DFT results

BaMn3(P2O7)2 (space group P21/c)
functional: r2SCAN+U
average volume per atom: 13 A^3/atom
experiment: volume = 12.66 Å³/atom (293 K, diffraction)

CaMgSn (space group Pnma), electrons
functional: r2SCAN+SOC
remark: The undoped crystal's own electrons and holes change the coefficient by 10 μV/K or more up to 10²⁰ per cm³ at 300 K, up to 10²⁰ at 600 K and up to 10²⁰ at 900 K, and the second set's often at heavier doping and lower temperature too. Those values hang on the overlap, and on giving electrons and holes the same relaxation time. r2SCAN can close a real gap. HSE06 gives these bands no gap
(PF/τ)_max (300 K): 13 ×10¹⁰ W/(m K² s)
(PF/τ)_max (600 K): 36 ×10¹⁰ W/(m K² s)
(PF/τ)_max (900 K): 58 ×10¹⁰ W/(m K² s)

Na3Ir(NO2)6 (space group R-3m)
functional: r2SCAN
remark: without LO-TO splitting
highest Γ-point phonon frequency: 1493 cm^-1

ordered Ba0.5Ca0.5As (space group P-62m, no. 189)
functional: HSE06+SOC
S_undoped(300 K) with DOS scattering: -225 μV/K
S_undoped(600 K) with DOS scattering: -136 μV/K
S_undoped(900 K) with DOS scattering: -194 μV/K